Benchmark for C9H8Br2O3 (P21)

Volume: lab: 11.20 Å³/atom (100 K, diffraction) | calculated: r2SCAN+rVV10 10.76 Å³/atom